Computed values

## W2Se3S (Cm)
PBE+D3(BJ) results
a-axis lattice constant: 25.93 Å
unit-cell parameter b: 3.248 Å
lattice constant c: 5.622 Å
density ρ: 9.142 g/cc
mean distance to the closest neighbouring atom: 2.471 Å
conventional-cell β: 102.4 deg

## Sc2Ge2Te5 (P-3m1)
r2SCAN+rVV10 results
a-axis lattice constant: 4.171 Å
lattice constant c: 17.09 Å

## TaWN2 (Pmm2), Hf replacing W, under +1% of biaxial strain in the (010) plane ({11-20} on the underlying hexagonal axes), 25% Hf
DFT (PBE) results
a-axis lattice constant: 2.929 Å
unit-cell parameter b: 2.922 Å
lattice constant c: 5.091 Å
mean dopant–neighbour distance over the 6 closest atoms: 2.259 Å
relative variation of the volume per atom: 1.081 %

## hcp Cd
DFT (PBE) results
a-axis lattice constant: 3.004 Å
lattice constant c: 5.923 Å
density ρ: 8.062 g/cc
mean distance to the closest neighbouring atom: 3.004 Å
separation of the closest pair of atoms: 3.004 Å
measured: a = 2.979, c = 5.619 Å (hexagonal), density 8.65 g/cm³ (hexagonal, 298 K)

## Ge8CoSi23 (I-42m)
DFT (PBEsol) results
a-axis lattice constant: 10.96 Å
lattice constant c: 10.86 Å

## beta-Si3N4 (P63/m), C substituting for N (site 1 of 2), 1 in 16
DFT (PBE) results
a-axis lattice constant: 7.747 Å
lattice constant c: 2.929 Å
mean dopant–neighbour distance over the 3 closest atoms: 1.827 Å
relative variation of the volume per atom: 1.423 %

## NbB2 (Cmmm)
DFT (PBEsol) results
a-axis lattice constant: 3.095 Å
unit-cell parameter b: 5.357 Å
lattice constant c: 3.284 Å
density ρ: 6.986 g/cc
mean distance to the closest neighbouring atom: 1.999 Å
average nearest-neighbor distance around Nb (CN = 12): 2.426 Å
measured: NbB2 (ε, hexagonal, P6/mmm): density 7 g/cm³ (theoretical density from lattice)

## ordered CdS0.5Se0.5 (P-4m2)
DFT (PBEsol) results
a-axis lattice constant: 4.214 Å
lattice constant c: 5.961 Å
density ρ: 5.267 g/cc
mean distance to the closest neighbouring atom: 2.561 Å
average nearest-neighbor distance around Se (CN = 4): 2.624 Å

## KC (Immm)
DFT (PBEsol) results
a-axis lattice constant: 4.674 Å
unit-cell parameter b: 5.965 Å
lattice constant c: 7.225 Å
density ρ: 1.685 g/cc
mean distance to the closest neighbouring atom: 2.111 Å
separation of the closest pair of atoms: 1.265 Å
measured: KC (I41/acd): density 1.62 g/cm³ (X-ray)

## GaAl2N3 (Cmc2_1), Mg replacing Ga, 1 in 4
DFT (PBEsol) results
a-axis lattice constant: 3.133 Å
unit-cell parameter b: 16.48 Å
lattice constant c: 5.056 Å
mean dopant–neighbour distance over the 4 closest atoms: 2.036 Å
relative variation of the volume per atom: 1.101 %

## WMoS3Te (P3m1), Bi substituting for Te, 1 in 4
PBE+D3(BJ) results
a-axis lattice constant: 3.218 Å
lattice constant c: 12.62 Å
mean dopant–neighbour distance over the 3 closest atoms: 2.903 Å
relative variation of the volume per atom: 0.037 %

## Pt2Ni2GeSi3 (Pm)
DFT (PBEsol) results
a-axis lattice constant: 5.383 Å
unit-cell parameter b: 3.475 Å
lattice constant c: 5.847 Å
conventional-cell β: 90.33 deg

## hcp Rh (P6_3/mmc)
DFT (PBEsol) results
a-axis lattice constant: 2.691 Å
lattice constant c: 4.333 Å
density ρ: 12.58 g/cc
mean distance to the closest neighbouring atom: 2.666 Å
separation of the closest pair of atoms: 2.666 Å
measured: Rh (fcc, Fm-3m): density 12.44 g/cm³ (293 K)

## HfS3 (P2_1/m)
PBE+D3(BJ) results
a-axis lattice constant: 5.044 Å
unit-cell parameter b: 3.580 Å
lattice constant c: 8.874 Å
density ρ: 5.737 g/cc
mean distance to the closest neighbouring atom: 2.342 Å
conventional-cell β: 97.12 deg
measured: a = 5.114, b = 3.608, c = 8.974 Å (monoclinic ZrSe3-type, powder XRD, on the paper's own axes), density 5.7 g/cm³

## TaNb3P4 (P1)
DFT (PBEsol) results
a-axis lattice constant: 3.318 Å
unit-cell parameter b: 6.119 Å
lattice constant c: 6.623 Å

## WMoC (P2_12_12), P replacing C (next to 2 Mo and 4 W), 25% P
DFT (r2SCAN) results
a-axis lattice constant: 4.764 Å
unit-cell parameter b: 5.456 Å
lattice constant c: 6.185 Å
mean dopant–neighbour distance over the 6 closest atoms: 2.333 Å
relative variation of the volume per atom: 7.822 %